Simulation summary

hexagonal Ni₂In
functional: revPBE
average volume per atom: 14.8 Å^3/atom
measured: volume 12.97 Å³/atom (diffraction)

RuCoNiSi6 in P3m1
functional: PET-OMat-S (machine-learned potential)
average volume per atom: 13.8 Å^3/atom

W₄S₃Se₄Te in Cm, No. 8, -0.8% strain applied along the [010] axis
functional: rev-vdW-DF2
average volume per atom: 20.2 Å^3/atom

In₄PAs₃ in R3m, No. 160, at 2 GPa
functional: PET-OMAD-S (machine-learned potential)
average volume per atom: 26.6 Å^3/atom

Si₂GeO₆ in C2, No. 5, +1.5% equibiaxial strain in (001)
functional: DFT (PBEsol)
average volume per atom: 13.4 Å^3/atom

Si3C2Ge in Cm
functional: r2SCAN meta-GGA
average volume per atom: 13.2 Å^3/atom

Pb2SnNb3O9 in P-3m1
functional: DFT (PBE)
average volume per atom: 13.6 Å^3/atom

Sr₂HfZrO₆ in Pmm2, No. 25
functional: DFT (PBEsol)
average volume per atom: 14.0 Å^3/atom

ScNbSn4 in I422, +0.75% biaxial strain in the (110) plane
functional: MACE-MPA-0 (machine-learned potential)
average volume per atom: 23.9 Å^3/atom

SbVAs₂Br₂ in P6̄m2, No. 187
functional: PBE+D3(BJ)
average volume per atom: 24.4 Å^3/atom

In₃GaN₄ in Pm, No. 6
functional: DFT (PBE)
average volume per atom: 14.9 Å^3/atom

TaNbC₂ in C2/m, No. 12
functional: MACE-MPA-0 (machine-learned potential)
average volume per atom: 11.3 Å^3/atom

B2 NiSi in Pm-3m
functional: DFT (PBEsol)
average volume per atom: 11.0 Å^3/atom
measured: NiSi (Pnma): volume 12.09 Å³/atom (diffraction)

Ge₃ZrO₈ in Cmmm, No. 65
functional: DFT (PBEsol)
average volume per atom: 9.9 Å^3/atom

scandium aluminate in C2/c, No. 15, at 8 GPa
functional: SevenNet-l3i5 (machine-learned potential)
average volume per atom: 9.3 Å^3/atom
measured: ScAlO3 (Pnma) at ambient pressure: volume 9.30 Å³/atom (293 K, diffraction)

Sr₂NbRuO₆ in P4/mbm, No. 127
functional: DFT (PBEsol)
average volume per atom: 12.4 Å^3/atom

Ni₃Au₃Sn₂ in Pm, No. 6
functional: DFT (PBEsol)
average volume per atom: 15.4 Å^3/atom

Li₃CuF₆ in Pna2₁, No. 33
functional: SevenNet-0 (machine-learned potential)
average volume per atom: 10.4 Å^3/atom

La₂RuAlO₆ in I4/m, No. 87
functional: DFT (PBEsol)
average volume per atom: 11.4 Å^3/atom

NaSnP in P6₃mc, No. 186, +3% equibiaxial strain in (101̄0)
functional: DFT (PBE)
average volume per atom: 27.5 Å^3/atom

Pb₂SnGe in P4̄m2, No. 115
functional: LAK
average volume per atom: 38.4 Å^3/atom

ZnCdTe2 in R3m
functional: DFT (PBEsol)
average volume per atom: 31.8 Å^3/atom

cubic perovskite calcium stannate in Pm3̄m, No. 221
functional: DFT-LDA
average volume per atom: 12.6 Å^3/atom
measured: volume 10.97 Å³/atom (diffraction)

NaTl-type LiZn in Fd-3m
functional: DFT (PBE)
average volume per atom: 14.7 Å^3/atom
measured: volume 15.14 Å³/atom (diffraction)